PET-OMat-S (machine-learned potential) predicts that InAlPAs (space group R3m) (+3% biaxial strain in the (0001) plane) has an atomic volume of 26.1 A^3/atom.

r2SCAN+rVV10 gives Mg2LaTaO6 (space group R-3, rhombohedral) a formation energy per atom of -3.18 eV/atom.

HSE06 gives Sr6Al4As5P3 (space group P1, triclinic) (remark: doubtful: it includes the strain energy of another functional's geometry) an excess enthalpy over a mechanical mixture of C2/c Sr3Al2P4 and C2/c Sr3Al2As4 of -1.178 meV atom⁻¹.

PET-OMat-S (machine-learned potential) gives CuAg4In3 (space group P-6m2, hexagonal) a bulk elastic modulus of 60 GPa.

OFR2 predicts that TiCoAgCu (space group P4mm) (at 6 GPa) has an atomic volume of 13.0 A^3/atom.

PET-MAD-S 1.6 (machine-learned potential) gives Zr6PdSi2 (space group P-62m, hexagonal) a bulk elastic modulus of 110 GPa.

r2SCAN gives AlB3N4 (space group P-43m, cubic) (under uniaxial strain of -0.5% in the [110] direction) a calculated Eg (direct) of 4.111 eV.

r2SCAN+D3(BJ)-ATM gives CsIn2 (space group Imma, orthorhombic) a mean density of states in a window of roughly ±0.2 eV centred on EF of 0.761 states/eV per atom.

r2SCAN predicts that PdPt5Ag2 (space group Immm, orthorhombic) (uniaxial [001] strain of +1.6%, laterally clamped) has a mean density of states in a window of roughly ±0.2 eV centred on EF of 0.872 states/eV per atom, an E(ε) − E(0) of 3.336 meV atom⁻¹ and a uniaxial stress (tension positive) of 4.113 GPa.

PBEsol predicts that BaRhCu2 (space group R-3m, rhombohedral) has an atomic volume of 20.9 A^3/atom.

PET-MAD-S 1.6 (machine-learned potential) gives ZrAlC (space group P4/nmm) an atomic volume of 14.0 A^3/atom.

PET-OMat-S (machine-learned potential) gives D019 WCo3 (space group P63/mmc) (-3% uniaxial strain along [0001]) an E(ε) − E(0) of 14.95 meV atom⁻¹ and a uniaxial stress (tension positive) of -14.14 GPa.

r2SCAN+D3(BJ) predicts that Cu2VTeS3 (space group Cm, monoclinic) has a shortest Te–X distance (X in the first shell) of 2.541 Å and a maximum first-shell bond length around tellurium of 2.550 Å.

r2SCAN+rVV10 gives Zn2Hg2Se3Te (space group P3m1, trigonal) an atomic volume of 27.0 A^3/atom.

optB88-vdW predicts that Cs2LiInF6 (space group P-3m1, trigonal) has an electron band mass of 0.66 mₑ.

r2SCAN predicts that BeZnTe2 (space group Pmn2_1, orthorhombic) (under uniaxial strain of -2.4% in the [001] direction) (remark: without LO-TO splitting) has a highest phonon wavenumber at q = 0 (without LO–TO splitting) of 481 cm^-1.

GAM predicts that cubic Sr2Si (space group Fm-3m) has an atomic volume of 36.1 A^3/atom. In the lab, Sr2Si (Pnma) shows a volume of 33.35 Å³/atom (diffraction).

PBEsol predicts that MgSnO3 (space group P2_1/m, monoclinic) (under uniaxial strain of -1.6% in the [010] direction) has an E(ε) − E(0) of 2.231 meV atom⁻¹ and a uniaxial stress (tension positive) of -3.419 GPa.

r2SCAN gives ScRu2GeP (space group I4mm, tetragonal) a frequency of the lowest Γ-point optical mode (negative values denote imaginary frequencies) of 131.9 cm^-1.

PBEsol predicts that Rb3TaS2Se2 (space group Fmm2) has an atomic volume of 33.5 A^3/atom.

HISS predicts that B1 AlN (-3.6% biaxial strain parallel to (001)) has a calculated energy band gap of 6.68 eV. In experiments on unstrained AlN (hexagonal, P63mc), the band gap is 6.3 eV.

r2SCAN+D4 predicts that β-Lu2Si2O7 (+1.5% biaxial strain parallel to (100)) has a calculated energy band gap of 5.29 eV. In experiments on unstrained Lu2Si2O7 (C2/m), the optical gap is 7.15 eV (10 K, exciton peak in synchrotron VUV luminescence excitation).

LDA gives W2RuNi (space group P4/mmm, tetragonal) a mean density of states in a window of roughly ±0.2 eV centred on EF of 0.555 states/eV per atom and an average Fermi velocity of 5.212 10⁵ m/s.

r2SCAN gives ScRu3C (space group Pm-3m) an intrinsic resistivity at 300 K of 13.2 μΩ cm.

PBEsol gives Nb2WSi6 (space group C222, orthorhombic) (cell parameters taken from V2WSi6) an intrinsic resistivity at 300 K of 30.2 μΩ cm.

HSE06 gives MgNi2B2 (space group I4/mmm) a calculated energy band gap of 0.00 eV.

PET-OMat-S (machine-learned potential) gives Cs2Al2P2S (space group C2/m, monoclinic) (+1% biaxial strain parallel to (001)) an atomic volume of 29.0 A^3/atom.

HSE06+BSE gives Mg3ZnSe4 (space group P-43m, cubic) a refractive index n at 589 nm with electron-hole interaction of 2.519.

LDA predicts that IrCuAl4 (space group C2/m, monoclinic) (remark: doubtful: it includes the strain energy of another functional's geometry) has a formation energy per atom of -0.39 eV/atom.

MS-PBEl predicts that CaPdAl6 (space group P4/mmm, tetragonal) has a formation energy per atom of -0.40 eV/atom.

HSE03+SOC gives rock-salt TaC (space group Fm-3m) (-0.8% biaxial strain in the (110) plane) a calculated energy band gap of 0.00 eV.

r2SCAN gives InGaAl2P4 (space group I-4, tetragonal) a calculated Eg (direct) of 1.983 eV.